Crystal & Symmetry & System & Method & Remark & Result & lab value \\
\hline
CClF3 & Cmc21 & pressurized to 2 GPa & DFT-LDA & - & mean atomic volume 11.7 Å3/atom & - \\
ZnTiBr6 & R-3 & - & PET-MAD-S 1.6 (machine-learned potential) & - & mean atomic volume 26.4 Å3/atom & - \\
AgCuIn & I4/mmm & - & PBEsol+D3(BJ) & - & calculated energy gap 0.00 eV & - \\
C10H8N2 & P21/c & - & r²SCAN+rVV10+SOC & - & formation energy 0.11 eV atom⁻¹ & - \\
Sr2FeZnO6 & Fm-3m & - & WC & - & net spin moment 0.40 μ_B/atom & - \\
Cs2Li2RhO4 & Immm & under biaxial strain of +3% in the (001) plane & SCAN+rVV10 & - & largest local spin magnetic moment μ_spin 0.536 μ_B & - \\
MgMnCu4Al2 & P4/mmm & - & r2SCAN meta-GGA & not the ground state & net spin moment 0.00 μ_B/atom & - \\
Rb2FeO4 & Cmcm & - & DFT (PBEsol) & doubtful & conduction-band effective mass 3.19 m₀ & - \\
BeCd2HgS4 & I-42m & - & DFT (PBEsol) & - & m_h* (harmonic average over directions) 0.345 m₀; median photon energy hν for optical transitions 5.299 eV & - \\
La2Pd2Au3 & C2/m & - & PET-OMAD-S (machine-learned potential) & without LO-TO splitting & highest Γ-point phonon frequency 172 cm-1 & - \\
MgMnCu4Zn2 & P4/mmm & - & DFT (PBEsol) & - & R(589 nm) 70.50 %; refractive index at 589 nm 1.545; extinction coefficient at 589 nm 3.804; refractive index at 193 nm 0.927; extinction coefficient at 193 nm 1.893 & - \\
L21 FeCo2Ga & - & - & vdW-DF2 & - & average DOS within approximately ±0.2 eV of the Fermi level 0.251 states/eV per atom; average Fermi velocity 6.604 10⁵ m/s; DOS spin polarization near E_F 64.42 %; largest local spin magnetic moment μ_spin 2.786 μ_B & - \\
BaZrPbO5 & C2/c & under biaxial strain of +0.5% in the (100) plane & DFT (PBEsol) & - & mean atomic volume 16.6 Å3/atom & - \\
Rh3NiAl6 & Amm2 & - & DFT-LDA & - & average DOS within approximately ±0.2 eV of the Fermi level 0.445 states/eV per atom & - \\
PbTe3 & P4/nmm & - & SG4 & - & formation energy -0.12 eV atom⁻¹ & - \\
CdIn2HfO6 & P-6m2 & - & SevenNet-0 (machine-learned potential) & - & mean atomic volume 14.1 Å3/atom & - \\
6H-ZnS & P63mc & -2% biaxial strain in the (10-10) plane & Stillinger-Weber (force field) & - & mean atomic volume 19.5 Å3/atom & unstrained ZnS (8-layer polytype, P63mc): volume = 19.71 Å³/atom (diffraction) \\
Bi4Te4SeS & P2/m & uniaxial strain ε = -0.75% along [010] & PET-OMat-S+D3(BJ) (machine-learned potential) & - & mean atomic volume 31.1 Å3/atom & - \\
C6H16ClN & P31c & - & CAM-B3LYP & - & calculated energy gap 10.11 eV & - \\
L12 TiPd3 & Pm-3m & - & DFT (PBEsol) & - & mean atomic volume 14.4 Å3/atom & volume = 13.94 Å³/atom (diffraction) \\
Li2Ba7Pb2P12O40 & P-1 & - & GW (G0W0@r²SCAN) & - & calculated energy gap 6.93 eV & - \\
Al2SeS & Cm & - & r²SCAN+D3(BJ) & - & incompressibility 24 GPa & - \\
SrO2 & Pnma & - & DD-RSH-CAM & - & calculated energy gap 7.00 eV & - \\
CsCl-type CoGa & - & uniaxial [001] strain of +3.6%, laterally clamped & DFT-LDA & - & average DOS within approximately ±0.2 eV of the Fermi level 0.611 states/eV per atom; average Fermi velocity 2.922 10⁵ m/s; strain energy per atom 9.691 meV per atom; uniaxial tensile stress (negative in compression) 7.487 GPa & - \\